First-principles data

## orthorhombic Cu1 O1 S1 Y1 (Pmm2, No. 25), P = 15 GPa
MACE-MPA-0 (machine-learned potential) results
V/N: 15 Å3/atom

## Pt (Fm-3m)
LDA results
V/N: 15 Å3/atom
measured: volume = 15.08 Å³/atom (diffraction)